Computed values

| Compound | Space group | System | Method | Remark | Result | observed |
|---|---|---|---|---|---|---|
| Cs2RbF3 | I4/mmm | - | SevenNet-l3i5 (machine-learned potential) | - | softest optical mode frequency at q = 0 (negative if unstable) 38.49 cm-1 | - |
| monoclinic Cr3S4 | - | - | DFT (PBE) | not the ground state | mass density 3.997 g/cm^3; mean NN distance 2.397 Å; lattice parameter along the a axis 12.63 Å; cell length b 3.460 Å; length of lattice vector c 6.068 Å; lattice angle β of the conventional cell 117.1 ° | density 4.158 g/cm³ (x-ray), b = 3.428 Å (powder, X-ray diffraction, on the paper's own axes) |
| ordered WS1.5Te0.5 | Imm2 | +1% uniaxial strain along [100] | mBJ | - | hole effective mass (harmonic mean over directions) 2.276 m₀ | - |
| WZ indium phosphide | - | - | DFT (PBE) | - | incompressibility 59 GPa | InP (zincblende, F-43m): bulk modulus 71.1 GPa (ultrasonic) |
| palladium diselenide | Pbca | - | optB88-vdW | - | density of states within about 0.4 eV of the Fermi energy 0.573 states/eV per atom | - |
| ordered K0.8Na0.2Cl | I4/m | at 8 GPa | DFT (PBE) | - | volume change -22.23 % | - |
| IrCo | R-3m | - | DFT (PBE) | - | density of states within about 0.4 eV of the Fermi energy 1.236 states/eV per atom; max. atomic spin moment ms 1.408 μ_B | - |
| SrTaP2Cl | Ima2 | +1.2% biaxial strain in the (001) plane | DFT (PBEsol) | - | cell volume per atom 23 Å3/atom | - |
| WMoNi5Ir | Amm2 | - | PET-OMat-S (machine-learned potential) | - | formation energy from the elements -0.1 eV/atom | - |
| YCr2CdO6 | Pm | - | PBE+U | - | net magnetization 0.5 μB per atom | - |
| Ce3Tl | Pm-3m | +3% biaxial strain in the (001) plane | SevenNet-0 (machine-learned potential) | - | cell volume per atom 29 Å3/atom | - |
| Li2BiNbSe6 | P4/m | at 0.5 GPa | DFT (PBEsol) | - | cell volume per atom 25 Å3/atom | - |
| CoCu | Cm | - | SevenNet-l3i5 (machine-learned potential) | - | softest optical mode frequency at q = 0 (negative if unstable) 103.2 cm-1 | - |
| Ti4Cr2CN | P-3m1 | - | DFT (PBE) | - | formation energy from the elements -0.5 eV/atom | - |
| Hg2Cd4Se5Te | P3m1 | - | Stillinger-Weber (force field) | - | incompressibility 50 GPa | - |
| AuMnSb | I-4m2 | - | DFT (PBE) | doubtful: it includes the strain energy of another functional's geometry | formation energy from the elements 0.0 eV/atom | - |
| ZrNiCu | P-62m | - | SevenNet-0 (machine-learned potential) | doubtful: it relaxed to a cell whose proportions differ from the given one's by over 8% | cell volume per atom 15 Å3/atom | - |
| BaYAgCuO5 | P4mm | +1% biaxial strain in the (001) plane | SCAN | doubtful | density of states within about 0.2 eV of the Fermi energy 0.276 states/eV per atom | - |
| AuInI4 | C2/m | - | BLYP+D3 | doubtful: the gap is so narrow that the bands may be crossed or inverted | calculated direct gap Eg,dir 0.320 eV | - |
| Al2AsSb | R3m | +1.6% biaxial strain in the (0001) plane, other dimensions held | DFT (PBE) | - | energy relative to the unstrained structure 5.573 meV/atom; average of the two in-plane principal stresses (tension taken as positive) 2.047 GPa | - |
| ordered Si0.5Ge2.5N4 | Pm | +1.5% biaxial strain in the (001) plane | DFT (PBEsol) | - | cell volume per atom 12 Å3/atom | - |
| In2AsPO8 | C2 | - | DFT (PBEsol) | - | calculated E_gap 2.1 eV | - |
| Ti2GeO6 | C2 | - | rigid-ion Morse (force field) | doubtful | Voigt–Reuss–Hill shear modulus 18.60 GPa; Young's modulus (Voigt–Reuss–Hill average) 52.44 GPa; Poisson's ratio (Voigt–Reuss–Hill average) 0.410; isotropic aggregate VP 6.782 km/s; transverse acoustic velocity vT in polycrystalline form 2.654 km/s; elastic Debye temperature θD 338.9 K | - |
| Mg6AuCu | P4/mmm | - | LAK | - | density of states within about 0.2 eV of the Fermi energy 0.316 states/eV per atom | - |